DFT results

According to PBE, γ''-iron mononitride (+0.5% (001) biaxial strain) has an average DOS within approximately ±0.2 eV of the Fermi level of 0.654 states/eV per atom, an average electron speed at the Fermi level of 3.647 10⁵ m/s, an E(ε) − E(0) of 0.336 meV per atom and a mean in-plane normal stress in the tension-positive convention of 1.202 GPa.

According to PBEsol, V<sub>2</sub>MnCo (space group P4/mmm, No. 123) has an average DOS within approximately ±0.2 eV of the Fermi level of 0.876 states/eV per atom, an average electron speed at the Fermi level of 2.551 10⁵ m/s, a spin polarisation near the Fermi level of 38.24 % and a highest spin magnetic moment among all atomic sites of 1.145 Bohr magnetons.

According to LDA, CoAgCu<sub>2</sub> (space group Pmm2, No. 25) ([001] axis strained uniaxially by -1.6%) has an average DOS within approximately ±0.2 eV of the Fermi level of 0.915 states/eV per atom, an average electron speed at the Fermi level of 2.850 10⁵ m/s, a spin polarisation near the Fermi level of -60.67 % and a highest spin magnetic moment among all atomic sites of 1.413 Bohr magnetons.

At the PBE level, a 2D slab of CuMgAsBr shows an average DOS within approximately ±0.2 eV of the Fermi level of 0.231 states/eV per atom.

In the lab, Cu (Fm-3m) shows a shear modulus of 48.3 GPa (293 K, isotropic aggregate), a Young's modulus of 124 GPa (wire), a C11 of 169.1 GPa (295 K, reviewed average of published adiabatic measurements) and a C12 of 121.4 GPa (fcc). According to PBE, copper has an average DOS within approximately ±0.2 eV of the Fermi level of 0.306 states/eV per atom, an average electron speed at the Fermi level of 10.86 10⁵ m/s, a G<sub>VRH</sub> of 49.43 GPa, an E<sub>VRH</sub> of 132.4 GPa, an elastic constant C<sub>11</sub> of 171.9 GPa and an elastic constant C<sub>12</sub> of 120.8 GPa.

According to r2SCAN, ordered Si<sub>0.5</sub>Sn<sub>0.5</sub> (space group Amm2, No. 38) has an average DOS within approximately ±0.2 eV of the Fermi level of 0.356 states/eV per atom.

At the WC level, AgCu<sub>2</sub>Pt (space group F-43m, No. 216) (at 6 GPa) shows an average DOS within approximately ±0.2 eV of the Fermi level of 0.304 states/eV per atom and an average electron speed at the Fermi level of 8.268 10⁵ m/s.

At the BLYP level, TaRhCu<sub>2</sub> (space group P4/mmm, No. 123) shows an average DOS within approximately ±0.2 eV of the Fermi level of 1.057 states/eV per atom and an average electron speed at the Fermi level of 2.891 10⁵ m/s.

According to r2SCAN+rVV10, SrAl<sub>2</sub>PbO<sub>6</sub> (space group P4/mmm, No. 123) (remark: doubtful: the average over energy may be far from the value at the Fermi level itself, and can even change the other way) has an average DOS within approximately ±0.2 eV of the Fermi level of 0.481 states/eV per atom.

At the LDA+SOC level, zirconium silicon telluride (space group P4/nmm, No. 129) (remark: doubtful) shows an average DOS within approximately ±0.2 eV of the Fermi level of 0.096 states/eV per atom.

At the PBE level, NbW6 (space group Fmmm) (-0.5% uniaxial strain along [001]) shows an average DOS within approximately ±0.2 eV of the Fermi level of 0.406 states/eV per atom, an E(ε) − E(0) of 0.464 meV per atom and a σ (uniaxial, tension positive) of -1.742 GPa.

At the revTPSS level, HfTi<sub>2</sub>C<sub>3</sub> (space group P-3m1, No. 164) shows an average DOS within approximately ±0.2 eV of the Fermi level of 0.146 states/eV per atom.

According to PBE, Ru<sub>2</sub>CuNi (space group Pmmm, No. 47) (-1.5% (001) biaxial strain) has an average DOS within approximately ±0.2 eV of the Fermi level of 1.198 states/eV per atom and an average electron speed at the Fermi level of 3.218 10⁵ m/s.

At the GFN1-xTB (tight binding) level, NbMoSe<sub>4</sub> (space group P-6m2, No. 187) shows an average DOS within approximately ±0.2 eV of the Fermi level of 0.805 states/eV per atom.

According to PBEsol, PtZnSn<sub>2</sub> (space group P-3m1, No. 164) has an average DOS within approximately ±0.2 eV of the Fermi level of 0.410 states/eV per atom and an average electron speed at the Fermi level of 8.532 10⁵ m/s.

At the r2SCAN+rVV10 level, L12 Pt<sub>3</sub>Zn shows an average DOS within approximately ±0.2 eV of the Fermi level of 0.810 states/eV per atom and an average electron speed at the Fermi level of 4.727 10⁵ m/s.